| Formula | Space group | System | Functional | Remark | Result | experiment |
|---|---|---|---|---|---|---|
| C15 SrIr2 | - | - | PBEsol+SOC | - | DOS within ~0.2 eV of EF 1.050 states/eV per atom | - |
| trigonal SnNbMoSe6 | P3m1, No. 156 | - | LDA | - | DOS within ~0.2 eV of EF 0.425 states/eV per atom | - |
| Co3Cu | P-6m2 | - | BLYP | - | DOS within ~0.2 eV of EF 0.961 states/eV per atom; average electron speed at the Fermi level 2.886 10⁵ m/s; spin polarization near EF -67.67 %; largest local magnetic moment (spin contribution) 1.650 Bohr magnetons | - |
| hexagonal FeBN2 | P-6m2, No. 187 | - | PBE | - | DOS within ~0.2 eV of EF 0.436 states/eV per atom; average electron speed at the Fermi level 3.140 10⁵ m/s | - |
| tetragonal Co2Ag | P4/mmm, No. 123 | - | WC | - | DOS within ~0.2 eV of EF 1.751 states/eV per atom; average electron speed at the Fermi level 2.251 10⁵ m/s; spin polarization near EF -81.39 %; largest local magnetic moment (spin contribution) 1.847 Bohr magnetons | - |
| rhombohedral Ti3Nb3SnSb | R3, No. 146 | on the lattice of Zr3Nb3SnSb | PBEsol | - | DOS within ~0.2 eV of EF 1.582 states/eV per atom | - |
| hexagonal SrSiN2 | P-6m2, No. 187 | - | PBEsol | - | DOS within ~0.2 eV of EF 0.504 states/eV per atom; average electron speed at the Fermi level 4.841 10⁵ m/s | - |
| cubic FeSi | P213, No. 198 | on the lattice of RuSi | PBE | - | DOS within ~0.2 eV of EF 0.902 states/eV per atom; spin polarization near EF -75.96 %; largest local magnetic moment (spin contribution) 1.195 Bohr magnetons | - |
| monoclinic Pt3NiGeSi3 | Pm, No. 6 | at 5 GPa | r2SCAN | - | DOS within ~0.2 eV of EF 0.259 states/eV per atom | - |
| hexagonal LaCrGe3 | P63/mmc, No. 194 | spins ferromagnetic | PBE | - | DOS within ~0.2 eV of EF 0.399 states/eV per atom; spin polarization near EF -40.35 %; largest local magnetic moment (spin contribution) 1.535 Bohr magnetons | LaCrGe3 (P63/mmc): ordered moment = 1.22 μB (for Cr, by neutron diffraction) |
| cubic LiIrIn2 | Fm-3m, No. 225 | - | PBEsol | - | DOS within ~0.2 eV of EF 0.362 states/eV per atom; average electron speed at the Fermi level 8.982 10⁵ m/s | - |
| cubic LaH2 | - | +1.5% uniaxial strain along [001], other dimensions held | PBEsol | - | DOS within ~0.2 eV of EF 0.323 states/eV per atom; average electron speed at the Fermi level 5.015 10⁵ m/s; strain-induced change in total energy 0.921 meV per atom; uniaxial stress (tension positive) 1.357 GPa | - |
| Ni2In2SnSb | P-4m2 | on the lattice of Au2In2SnSb | PBE | - | DOS within ~0.2 eV of EF 0.581 states/eV per atom | - |
| RhNi2Al6 | C2/m | at 15 GPa | optB88-vdW | doubtful | DOS within ~0.2 eV of EF 0.401 states/eV per atom | - |
| cubic TiC | Fm-3m, No. 225 | on the lattice of HfC | PW91+SOC | - | DOS within ~0.2 eV of EF 0.168 states/eV per atom; average electron speed at the Fermi level 5.320 10⁵ m/s | - |
| TaW2N3 | R32 | - | r2SCAN | - | DOS within ~0.2 eV of EF 0.449 states/eV per atom | - |
| orthorhombic WMn | Cmm2, No. 35 | - | PBEsol | - | DOS within ~0.2 eV of EF 1.022 states/eV per atom; spin polarization near EF 44.60 %; largest local magnetic moment (spin contribution) 1.491 Bohr magnetons | - |
| cubic Li2IrGa | F-43m, No. 216 | - | PBE | - | DOS within ~0.2 eV of EF 0.299 states/eV per atom; average electron speed at the Fermi level 8.050 10⁵ m/s | - |
| orthorhombic ordered Hf0.75Zr0.25C | Cmmm, No. 65 | - | PBEsol | - | DOS within ~0.2 eV of EF 0.144 states/eV per atom | - |
| monoclinic Pt2CoNi | P2/m, No. 10 | - | PBE | - | DOS within ~0.2 eV of EF 1.213 states/eV per atom; average electron speed at the Fermi level 3.031 10⁵ m/s; spin polarization near EF -67.44 %; largest local magnetic moment (spin contribution) 1.899 Bohr magnetons | - |
| Pt | Fm-3m | - | PBE | - | DOS within ~0.2 eV of EF 1.887 states/eV per atom; average electron speed at the Fermi level 4.047 10⁵ m/s; Voigt–Reuss–Hill shear modulus 56.37 GPa; VRH-averaged elastic modulus E 157.2 GPa; elastic tensor component C11 307.9 GPa; elastic tensor component C12 219.3 GPa | shear modulus = 61 GPa (fcc, commercial purity), Young's modulus = 168 GPa (fcc), C11 = 347 GPa (cubic, single crystal, 298 K), C12 = 251 GPa (fcc) |
| tetragonal Ni6SbTe2 | I4mm, No. 107 | +1% biaxial strain in the (110) plane | LDA | - | DOS within ~0.2 eV of EF 0.682 states/eV per atom; strain-induced change in total energy 1.481 meV per atom; average in-plane stress (tensile positive) 1.722 GPa | - |
| rhombohedral TiHfCN | R3m, No. 160 | +2.4% uniaxial strain along [0001] | PBE | - | DOS within ~0.2 eV of EF 0.316 states/eV per atom; average electron speed at the Fermi level 6.309 10⁵ m/s; strain-induced change in total energy 8.135 meV per atom; uniaxial stress (tension positive) 10.08 GPa | - |
| orthorhombic NbMo | Cmmm, No. 65 | -1% biaxial strain in the (001) plane | SCAN | - | DOS within ~0.2 eV of EF 0.587 states/eV per atom; average electron speed at the Fermi level 8.039 10⁵ m/s; strain-induced change in total energy 2.380 meV per atom; average in-plane stress (tensile positive) -2.982 GPa | - |
| tetragonal CrTi3ZrN5 | I4mm, No. 107 | -0.8% biaxial strain in the (001) plane | r²SCAN+rVV10 | - | DOS within ~0.2 eV of EF 0.347 states/eV per atom; spin polarization near EF -9.54 %; largest local magnetic moment (spin contribution) 2.239 Bohr magnetons | - |
| monoclinic CuZr | Cm, No. 8 | +0.75% biaxial strain in the (001) plane | PBE | - | DOS within ~0.2 eV of EF 1.036 states/eV per atom; strain-induced change in total energy 0.509 meV per atom; average in-plane stress (tensile positive) 0.918 GPa | - |
| monoclinic Ni2PAsSe6 | Cm, No. 8 | -3.6% biaxial strain in the (001) plane, other dimensions held | LDA | - | DOS within ~0.2 eV of EF 0.614 states/eV per atom; strain-induced change in total energy 29.68 meV per atom; average in-plane stress (tensile positive) -7.294 GPa | - |
| trigonal Ta6C2N | P312, No. 149 | -1.5% biaxial strain in the (0001) plane | PBE | - | DOS within ~0.2 eV of EF 0.295 states/eV per atom; strain-induced change in total energy 9.615 meV per atom; average in-plane stress (tensile positive) -7.720 GPa | - |
| tetragonal CoO | P42/mmc, No. 131 | - | PBE | - | DOS within ~0.2 eV of EF 1.079 states/eV per atom; average electron speed at the Fermi level 1.659 10⁵ m/s; spin polarization near EF -63.36 %; largest local magnetic moment (spin contribution) 0.347 Bohr magnetons | CoO (Fm-3m): ordered moment = 3.8 μB (for Co, bulk) |
| TiS | P63/mmc | - | r2SCAN | - | DOS within ~0.2 eV of EF 0.624 states/eV per atom; average electron speed at the Fermi level 2.713 10⁵ m/s | - |
| orthorhombic VTa2NbC4 | Pmm2, No. 25 | -2.25% uniaxial strain along [100], other dimensions held | PBEsol | doubtful: the average over energy may be far from the value at the Fermi level itself, and can even change the other way | DOS within ~0.2 eV of EF 0.393 states/eV per atom | - |
| orthorhombic HfTiMo2Si4 | Pmm2, No. 25 | - | r2SCAN | - | DOS within ~0.2 eV of EF 0.477 states/eV per atom | - |